DFT results

- rock-salt TiN (Fm-3m), -3.6% uniaxial strain along [110], other dimensions held: DFT (PBEsol) electrical resistivity at 300 K 12.1 μΩ cm [measured: unstrained TiN (face-centred cubic, Fm-3m): resistivity = 21.7 μΩ cm]
- AuGa2 (Fm-3m), in the unit cell of AuAl2: DFT (r2SCAN) electrical resistivity at 300 K 9.0 μΩ cm [measured: unstrained AuGa2 (Fm-3m): resistivity = 13 μΩ cm (295 K, quoted from Jan et al.)]
- rock-salt ScP (Fm-3m), at 16 GPa: DFT (r2SCAN) electrical resistivity at 300 K 8.7 μΩ cm
- C15 Mo2Zr (Fd-3m), at p = 2.5 GPa: DFT (r2SCAN) electrical resistivity at 300 K 12.7 μΩ cm
- hcp Re (P63/mmc), -3% biaxial strain in the (10-10) plane: DFT (PBEsol) electrical resistivity at 300 K 14.4 μΩ cm [measured: unstrained Re (P63/mmc): resistivity = 19.3 μΩ cm (293 K, handbook value)]
- face-centered cubic lithium metal, ε_biax = +1.2% in the (110) plane: DFT (PBEsol) electrical resistivity at 300 K 9.5 μΩ cm [measured: unstrained Li (Im-3m): resistivity = 9.26 μΩ cm (given as conductivity)]
- B11 AgZr (P4/nmm), uniaxial [110] strain of +3.6%: DFT (PBEsol) electrical resistivity at 300 K 16.6 μΩ cm
- AlWMoNi (F-43m): DFT (PBEsol) electrical resistivity at 300 K 27.7 μΩ cm
- C2HfVW (R3m): DFT (PBEsol) electrical resistivity at 300 K 20.3 μΩ cm
- N3Sn (R-3m): DFT (PBEsol) (remark: doubtful) electrical resistivity at 300 K 65.9 μΩ cm
- rock-salt zirconium monocarbide (Fm-3m), at p = 2 GPa: DFT (PBEsol) electrical resistivity at 300 K 15.4 μΩ cm [measured: ZrC (Fm-3m) at ambient pressure: resistivity = 42 μΩ cm (298 K)]
- rock-salt scandium arsenide (Fm-3m), ε_biax = -1.2% in the (001) plane: DFT (r2SCAN) electrical resistivity at 300 K 15.9 μΩ cm [measured: unstrained ScAs (Fm-3m): resistivity = 219 μΩ cm (powder, 300 K, four-lead)]
- Mo2NbW (P2/m): DFT (PBEsol) electrical resistivity at 300 K 4.3 μΩ cm
- FeSi-type AlPt, at p = 6 GPa: DFT (PBEsol) electrical resistivity at 300 K 22.7 μΩ cm [measured: AlPt (cubic chiral B20 (FeSi type), P213) at ambient pressure: resistivity = 51 μΩ cm (single crystal, 300 K, electrical transport)]
- AgW3 (Pm-3m): DFT (PBEsol) electrical resistivity at 300 K 12.3 μΩ cm
- Cu (Fm-3m), +3% uniaxial strain along [111]: DFT (r2SCAN) electrical resistivity at 300 K 1.8 μΩ cm [measured: unstrained Cu (Fm-3m): resistivity = 1.72 μΩ cm (OFHC copper)]
- Lu (P63/mmc), at 4 GPa: DFT (r2SCAN) electrical resistivity at 300 K 46.2 μΩ cm [measured: Lu (hexagonal, P63/mmc) at ambient pressure: resistivity = 58.2 μΩ cm (290 to 300 K)]
- Al4Co (I4/m): DFT (PBEsol) electrical resistivity at 300 K 15.0 μΩ cm
- copper dialuminide (P-3m1), in the unit cell of NiAl2: DFT (r2SCAN) electrical resistivity at 300 K 4.0 μΩ cm [measured: unstrained CuAl2 (I4/mcm): resistivity = 6 μΩ cm]
- body-centered cubic niobium metal: DFT (r2SCAN) electrical resistivity at 300 K 19.2 μΩ cm [measured: resistivity = 15.2 μΩ cm (polycrystal, 273 K, handbook value)]
- CsCl-type GaRu, at p = 3 GPa: DFT (r2SCAN) electrical resistivity at 300 K 9.7 μΩ cm
- gamma-titanium aluminide (P4/mmm): DFT (PBEsol) electrical resistivity at 300 K 19.8 μΩ cm [measured: TiAl (phase not stated): resistivity = 48.5 μΩ cm (fused sample)]
- HfN3Zr2 (P-3m1): DFT (r2SCAN) electrical resistivity at 300 K 17.3 μΩ cm
- HfZrN2 (P-6m2): DFT (PBEsol) electrical resistivity at 300 K 14.9 μΩ cm